How well do first-principles methods describe hexagonal HgO?

Lattice constant a
- calculated, r²SCAN+D3(BJ): 3.588 Å
- calculated, GGA-PBEsol: 3.614 Å
- calculated, PBE+D3(BJ): 3.649 Å
- calculated, HSE06+D3: 3.674 Å
- calculated, r²SCAN+rVV10: 3.567 Å
- measured: 3.577 Å (diffraction)